## Hf₄Ni₄TlInSb₂ (I4̄), in the unit cell of Hf₄Pt₄TlInSb₂
MN12-SX results
calculated band gap: 0.42 eV

## cubic barium titanium oxide, under biaxial strain of -1.6% in the (001) plane
LDA results
calculated band gap: 1.68 eV
experimental value: unstrained BaTiO3 (Pm-3m): band gap = 3.41 eV (thermal gap from high-temperature equilibrium conductivity (above 600 C), conductivity minimum vs PO2)

## SiI4 (I-42m)
r²SCAN results
calculated band gap: 2.73 eV

## silicon dioxide (SiO₂) (P6₃22), uniaxially strained by -0.8% along [0001]
HSE06 results
calculated band gap: 7.31 eV
experimental value: SiO2 (P3221): optical gap = 8.5 eV (the onset of absorption, not the exciton's peak, at 80 K, by optical absorption, on a single crystal)

## Hg₃Sn₃S₂Te₄ (P4mm)
HSE06 results
calculated band gap: 0.00 eV

## scheelite-type strontium tungstate
evGW0@PBEsol results
calculated band gap: 7.09 eV

## Bi₂O₂ClBr, sheet, biaxially strained in plane by -1%
HSE06 results
calculated band gap: 3.55 eV

## PtTl₂F₆ (P3̄m1)
r2SCANh results
calculated band gap: 3.54 eV